Computed values

| crystal | symmetry | theory | mean atomic volume [Å³/atom] | lab value |
|---|---|---|---|---|
| Zr₂RhIr | No. 6 | r2SCAN | 18.1 | - |
| BaAlF₆ | No. 166 | r2SCAN | 13.5 | - |
| ScTi2Ga2 | P4/mbm | r2SCAN | 17.8 | - |
| Ca₂AuZnSn₂ | No. 187 | r2SCAN | 24.9 | - |
| Ba₂MgZn₃Si₄ | No. 115 | r2SCAN | 21.4 | - |
| LaAu₄In₂ | No. 139 | r2SCAN | 21.2 | - |
| Ba2BiFeSe5 | Pnma | r²SCAN+rVV10 | 29.6 | - |
| NaZnUN₃ | No. 11 | r2SCAN | 14.1 | - |
| Y₂Ni₆SiB | No. 166 | r2SCAN | 13.8 | - |
| CsRe(CN)₃ | No. 225 | r2SCAN | 17.8 | - |
| DyNi₄Au | No. 216 | r2SCAN | 13.7 | - |
| BaLaI₄ | No. 15 | r²SCAN+rVV10 | 40.9 | volume 40.71 Å³/atom (diffraction) |
| CaRu2PN | Cmcm | r2SCAN | 14.3 | - |
| CaYZn10 | Pmmm | r2SCAN | 16.8 | - |
| CePtAl₅ | No. 123 | r2SCAN | 18.8 | - |
| Na₄BiSc₃S₈ | No. 166 | r2SCAN | 21.1 | - |
| NaReCl₆ | No. 12 | r²SCAN+rVV10 | 24.9 | - |
| Mn₆Cr₉O₂₀ | No. 8 | r²SCAN+U | 10.8 | - |
| C₆H₁₀Ag₂I₂N₂S₂ | No. 2 | r²SCAN+rVV10 | 13.3 | volume 13.98 Å³/atom (293 K, diffraction) |
| NiRhPd2 | P4/mmm | r2SCAN | 13.7 | - |
| CoNi₁₅ | No. 123 | r2SCAN | 10.6 | - |
| C₁₇H₁₆O₃ | No. 2 | r²SCAN+rVV10 | 9.1 | - |
| ZrIr2In7 | I4/mmm | r2SCAN | 21.7 | - |
| CuTeF₆ | No. 2 | r2SCAN | 14.4 | - |